Calculated properties

According to r2SCAN, TiUCdO6 (space group P-31c, trigonal) has a magnitude of e²qQ/h at the Ti site of 10.8 MHz, a highest pure quadrupole resonance frequency of titanium of 2.31 MHz, a main component V_zz of the EFG tensor at O of -2.74 ×10²¹ V/m², an O quadrupolar asymmetry parameter η_Q of 0.86, a magnitude of e²qQ/h at the O site of 1.70 MHz and a highest pure quadrupole resonance frequency of oxygen of 0.459 MHz.
According to r2SCAN, Ga5Zn7 (space group C2/m, monoclinic) has a Zn 3d partial density of states at the Fermi level per eV per Zn atom of 0.010, a Ga 4s partial density of states at the Fermi level per eV per Ga atom of 0.094 and a Ga 4p partial density of states at the Fermi level per eV per Ga atom of 0.31.
According to r²SCAN+U, Ta2CrO5N (space group C2/m, monoclinic) has a hole effective mass along [010] of 7.1 m0, an effective mass of holes at 21° to the a-axis of 7.9 m0 and an effective hole mass 15° away from the [101] direction of 9.2 m0.
According to r2SCAN, BiInCu (space group F-43m, cubic) has a heat of formation of 0.08 eV atom⁻¹.
At the r2SCAN level, Cr23C6-type Al2Ni21B6 shows a net spin moment of 0.07 μB per atom.
At the r²SCAN+rVV10 level, ScLa3K4S8 (space group R-3m, rhombohedral) shows a CBM effective mass of 0.77 m0.
At the HSE06 level, SnS (space group Fddd, orthorhombic) shows a computed band gap E_g of 0.49 eV. Experiment gives SnS (orthorhombic (GeS-type, Pnma)) a band gap of 1.16 eV (single crystal, 20 K, x-polarised optical absorption).
According to r2SCAN, CuTl2AsO4 (space group P2_1/c, monoclinic) has a magnitude of e²qQ/h at the As site of 27.9 MHz and a highest pure quadrupole resonance frequency of arsenic of 15.1 MHz.
According to r2SCAN, ZnAuPd6 (space group C2/m, monoclinic) has an unscreened Drude plasma frequency ħω_p of 4.51 eV, a lowest of the three principal unscreened plasma energies of 3.86 eV, a negative of the ratio of the real to the imaginary part of the permittivity at 633 nm of 0.55, a solar absorptance at zero transmittance of 32 %, a daylight transmittance of a 10 nm film of 24 % and a width of the hyperbolic frequency range of 0.00 eV.
According to r2SCAN, Ni3Fe (space group C2/m, monoclinic) has a R(450 nm) of 64 %, a R(550 nm) of 64 %, a R(633 nm) of 64 % and a R(650 nm) of 64 %.
According to r2SCAN, Al3Cu2NiSc2Y (space group Amm2, orthorhombic) has a mean Bader basin volume V_Bader of Y of 15.3 Å³, a mean Bader basin volume V_Bader of Sc of 11.8 Å³, a mean Bader basin volume V_Bader of Ni of 26.1 Å³, a mean Bader basin volume V_Bader of Cu of 24.1 Å³ and a mean Bader basin volume V_Bader of Al of 13.8 Å³.
According to r2SCAN, Pt2Rh8Fe (space group C2/m, monoclinic) has a size of the spin moment per iron atom with spin-orbit interaction included of 3.38 μB and a size of the spin moment per rhodium atom with spin-orbit interaction included of 0.15 μB.
According to r2SCAN, GaLiGeO4 (space group R-3, rhombohedral) has a ratio of bulk modulus to shear modulus of 2.34, a speed of sound (longitudinal) of 5.64 km s⁻¹, a shear wave velocity of 2.94 km s⁻¹, an average sound speed v_avg of 3.29 km s⁻¹, a Debye characteristic temperature of 423 K and a theoretical minimum κ_L of 1.2 W/m-K.
According to r2SCAN, ordered Ta0.5Nb0.5C (space group R-3m, rhombohedral) has an ε_2^inter(3 eV) of 7.1 and an ε_2^inter(5 eV) of 13.
According to r²SCAN+rVV10, C16H15NO (space group P1, triclinic) has a m_h* along a of 1.4 m0.
According to r2SCAN, AuNi2Sc2 (space group P4/mbm, tetragonal) has a scandium 3d occupation number per atom of 1.9, an occupied Sc 3d band center relative to the Fermi level of -2.37 eV, a nickel 3d occupation number per atom of 8.9, an occupied Ni 3d band center relative to the Fermi level of -2.00 eV, a gold 5d occupation number per atom of 9.6 and an occupied Au 5d band center relative to the Fermi level of -5.10 eV.